Crystal  Symmetry  Functional  V/N [Å^3/atom]  experiment
YNi6Ge4  P-6m2  r²SCAN  13.4  -
Tl2CdCl4  Pbam  r2SCAN+rVV10  28.0  -
Li2SrGeO2S2  C2  r²SCAN  17.5  -
V3Mn2  P4/mmm  r²SCAN  13.0  -
Mn2WGe  Pmmm  r²SCAN  13.9  -
Ba6Pt2P  C2/m  r2SCAN+rVV10  46.3  -
Cs4K2CuSi2O8  P4_2/mnm  r2SCAN+U  19.7  volume = 19.41 Å³/atom (diffraction)
C15H13Cl2NO2  P-1  r2SCAN+rVV10  9.9  -
PrCuSb2  P4/nmm  r²SCAN  24.5  -
CsPb2VBr8  P-1  r2SCAN+U+rVV10  33.2  -
Ba2YPuO6  C2/m  r²SCAN  16.3  -
RaYCuFeO5  P4mm  r2SCAN+U  13.3  -
InTa2F11  Ibam  r²SCAN  18.2  -
Zr2AgGa2  P4/mbm  r²SCAN  18.6  -
Li6MnSe4  P6_3mc  r²SCAN  19.1  -
K2NaPbF6  P2_1/c  r²SCAN  16.8  -
KCu2TaS4  Ama2  r²SCAN  23.7  -
TlMgTiBr6  Cc  r2SCAN+U+rVV10  31.6  -
Fr2RbAsF6  Fm-3m  r²SCAN  21.4  -
La3BiSb2  Immm  r2SCAN+rVV10  35.3  -
Sc3RhCu2  P-3m1  r²SCAN  16.8  -
BaRhZnIn  R3m  r²SCAN  26.2  -
Mg2Pt2Sn  Immm  r²SCAN  18.7  -
Ca2PtGa6  P-3m1  r²SCAN  18.9  -
Ba7SrPd3  Cm  r2SCAN+rVV10  48.0  -
Mn5Fe  C2/m  r²SCAN  13.4  -
C18H4N2O4  P2_1/c  r2SCAN+rVV10  11.5  -
YbAg3Al2  Cmmm  r²SCAN  19.2  -
CaPd2Ga  R-3m  r²SCAN  19.9  -
Rb3Bi3NpS8  R-3m  r2SCAN+rVV10  29.9  -
Cu2O  Cmcm  r²SCAN  13.1  Cu2O (Pn-3m): volume = 12.97 Å³/atom (diffraction)
La2CrSi2  C2/m  r²SCAN  23.6  -